Calculated properties

| formula | space group | case | observed | functional | remark | V/N [A^3/atom] |
|---|---|---|---|---|---|---|
| SnGe₂Si | Cm | uniaxially strained by +3% along [100] | - | GFN1-xTB (tight binding) | - | 25.8 |
| monoclinic lithium zirconate | C2/c | -3% (001) biaxial strain | - | MACE-MPA-0+D3(BJ) (machine-learned potential) | - | 9.6 |
| Sr₂ZrRuO₆ | C2/m | uniaxially strained by -0.8% along [001] | - | SevenNet-0 (machine-learned potential) | - | 13.4 |
| K₂ClBr | R3̄m | -3% (0001) biaxial strain | - | MACE-MPA-0+D3(BJ) (machine-learned potential) | - | 32.1 |
| Hf2Zr3Se10 | C2/m | - | - | DFT-PBE | - | 22.3 |
| Hf₃GeO₈ | P4̄3m | +2% (111) biaxial strain | - | SevenNet-l3i5 (machine-learned potential) | - | 11.0 |
| Zr₂SiO₃ | P6̄m2 | - | - | MACE-MPA-0 (machine-learned potential) | doubtful: it relaxed to a cell whose proportions differ from the given one's by over 8% | 15.8 |
| HfNbTi₂O₈ | Pmmm | at 8 GPa | - | DFT-r2SCAN | - | 10.9 |
| CsCl-type HgMn | Pm3̄m | - | volume 18.38 Å³/atom (diffraction) | PET-OMat-S (machine-learned potential) | - | 18.5 |
| gallium phosphate | I4̄ | - | GaPO4 (P3121): volume 12.60 Å³/atom (173 K, diffraction) | PET-OMAD-S+D3(BJ) (machine-learned potential) | - | 14.3 |
| W₄SSe₇ | P3m1 | +2.4% (0001) biaxial strain | - | PBE+D3(BJ) | - | 20.3 |
| Zr₃Si₃N₈ | C2 | - | - | DFT-r2SCAN | - | 11.9 |
| silver | P6/mmm | - | Ag (Fm-3m): volume 17.06 Å³/atom (diffraction) | DFT-PBEsol | - | 17.0 |
| CsMoO3 | Pm-3m | - | - | MACE-MPA-0 (machine-learned potential) | - | 14.2 |
| ZrTi3Si2Ge2 | Pmm2 | at 8 GPa | - | DFT-PBE | - | 15.3 |
| Mn₅NiO₈ | P1 | - | - | PBE+U | - | 11.4 |
| BeAl | P6̄m2 | - | - | LAK | - | 12.6 |
| Mo4MnFeB4 | P4/m | +2% biaxial strain in the (001) plane | - | DFT-PBEsol | - | 10.5 |
| carbon | Fmmm | uniaxially strained by +1% along [100] | unstrained C (Fmmm): volume 8.74 Å³/atom (diffraction) | GFN1-xTB (tight binding) | - | 8.6 |
| IrPt₂PdSi₄ | Pm | - | - | MACE-MPA-0 (machine-learned potential) | - | 15.0 |
| NbGe2 | I4/mmm | started as MoSi2 type | - | DFT-PBE | - | 16.5 |
| MnCoNiF₆ | P4₂nm | - | - | PBE+U | - | 12.4 |
| NaAgH2O2 | P21212 | +3% uniaxial strain along [100] | - | DFT-PBEsol | - | 10.8 |
| RuPt2Ni | P4/mmm | -1.2% uniaxial strain along [110] | - | DFT-PBEsol | - | 13.4 |
| In₃P₂As | Imm2 | - | - | GFN1-xTB (tight binding) | - | 27.0 |
| Ga₃PO₇ | R3m | +3% (0001) biaxial strain | unstrained Ga3PO7 (R3m): volume 10.98 Å³/atom (293 K, diffraction) | GFN1-xTB (tight binding) | - | 12.3 |
| actinium nitride | P6₃mc | +1.5% (0001) biaxial strain | - | DFT-r2SCAN | - | 25.0 |
| HfPtS₂Se₂ | Pm | uniaxially strained by -1% along [010] | - | PBE+D3(BJ) | - | 20.9 |
| Ta₅Nb₂Ru₇ | P4/mmm | +3% (001) biaxial strain | - | DFT-PBEsol | - | 15.9 |
| IrPS | Pmn2₁ | - | - | DFT-PBE | - | 15.8 |
| Hf₃Zr₂N₅ | R3̄m | - | - | DFT (LDA) | - | 11.4 |
| MnWSn | P6₃/mmc | - | - | SevenNet-0 (machine-learned potential) | - | 17.0 |